First-principles data

crystal & symmetry & system & method & remark & result & experiment \\
\hline
Y2AlSi (yttrium aluminum silicide) & P21/m & - & DFT-PBEsol & - & theoretical density 4.24 g/cm3; decomposition energy (negative if stable) 1 meV per atom; Fermi-level density of states 0.73 per eV per atom & - \\
intermetallic Co2NiGa3 & P-3m1 & - & DFT (r2SCAN) & - & shear modulus of elasticity 80 GPa; Young's modulus (Y) 209 GPa & - \\
Ni2TaSi (nickel tantalum silicide) & P63/mmc & (10-12)-oriented surface, without spin polarization & DFT-PBEsol & - & E_surf 2.80 J/m2 & - \\
Rb2Si4O9 & P63/m & - & DFT (r2SCAN) & - & formation enthalpy -2.85 eV/atom & Rb2Si4O9 (phase not stated): formation enthalpy -980.8 kcal/mol (single crystal, 298 K) \\
DyIn3O6 (dysprosium indium oxide) & I212121 & - & DFT (r2SCAN) & - & formation enthalpy -2.34 eV/atom & - \\
Y2BeB2O7 & P-421m & - & PBEsol ΔSCF, scaled to measurement & - & predicted lowest Ce³⁺ 4f → 5d excitation energy 3.21 eV & - \\
La8Ti7IrNb7WO48 & P1 & - & r2SCANh & - & calculated VBM–CBM gap 1.84 eV & - \\
intermetallic CsLiZn10Al2 & I4/m & - & r2SCAN+rVV10 & - & theoretical density 6.07 g/cm3; decomposition energy (negative if stable) 25 meV per atom; cohesive energy 1.96 eV/atom; Fermi-level density of states 0.24 per eV per atom & - \\
Co3CuGe4 & R3 & - & DFT (r2SCAN) & - & shear modulus of elasticity 55 GPa; Young's modulus (Y) 146 GPa & - \\
vanadium arsenide & P63/mmc & - & r2SCAN+rVV10 & - & volume 16.1 Å3/atom & - \\
GeSi39C40 & P3m1 & - & DFT (r2SCAN) & - & theoretical density 3.29 g/cm3; decomposition energy (negative if stable) 28 meV per atom; cohesive energy 6.40 eV/atom & - \\
KSc6Zr2N9 (potassium scandium zirconium nitride) & P63/mmc & - & DFT (r2SCAN) & - & volume 12.3 Å3/atom & - \\
Cd5ZnO6 (cadmium zinc oxide) & C2/m & - & hybrid DFT (HSE06) & - & calculated smallest valence-to-conduction band separation at the same k-point 1.08 eV; calculated E_gap with SO coupling 1.01 eV; theoretical density 8.02 g/cm3; decomposition energy (negative if stable) 48 meV per atom & Cd5ZnO6 (alloy, Fm-3m): band gap 1.09 eV (film, ARPES) \\
intermetallic MgAg6Al2(01-13) slab & P-3m1 & - & DFT (r2SCAN) & - & E_vac − EF 4.36 eV & - \\
MnBe2P2 (manganese beryllium phosphide) & P42/nmc & interstitial H atom & DFT (r2SCAN) & - & binding energy of a single interstitial H atom -1.02 eV; ΔV on adding one H atom 0.0 Å³; H-induced change in net cell magnetic moment (one atom added) 1 Bohr magnetons & - \\
PrVO3 & Pnma & - & r2SCAN+U & 4f levels left out & calculated VBM–CBM gap 1.37 eV & - \\
Ti3VIr2O (titanium vanadium iridium oxide) & Fd-3m & (211)-oriented surface & DFT-PBEsol & - & E_surf 2.53 J/m2 & - \\
Ag16PdTa15O47F(110) slab & P1 & - & DFT (r2SCAN) & may be polar & E_surf 1.10 J/m2 & - \\
Gd3GeO5N & Cmc21 & - & DFT (r2SCAN) & - & total magnetic moment per atom 0.00 Bohr magnetons per atom & - \\
InGa3Ge2S2 & P2221 & - & DFT (r2SCAN) & - & volume 23.4 Å3/atom & - \\
Na5TaWSe8 & P-4 & (100) surface & r2SCAN+rVV10 & - & E_surf 0.29 J/m2 & - \\
SbSe2 & C2/m & - & r2SCAN+rVV10 & - & volume 27.5 Å3/atom & - \\
Cu2MgSiSe4 & I-42m & - & a learned potential, on slabs that it relaxed and DFT didn't & - & weighted surface energy ⟨γ⟩ from the Wulff construction (slabs optimised with an ML potential, not with DFT) 0.57 J/m2; relative area of the predominant {hkl} family on the equilibrium crystal shape (ECS), from MLIP-optimized slabs without DFT reoptimization 39 %; flatness of the equilibrium crystal shape from slabs relaxed with a machine-learning potential rather than DFT 1.49; elongation of the Wulff construction from slabs optimized with a machine learning interatomic potential but not with DFT 1; sphericity Ψ of the Wulff construction from slabs optimized with a machine-learned interatomic potential and not with DFT 0.92 & - \\
Rb2CaH2F2 & I4/mmm & - & r2SCAN+rVV10 & - & volume 20.3 Å3/atom & - \\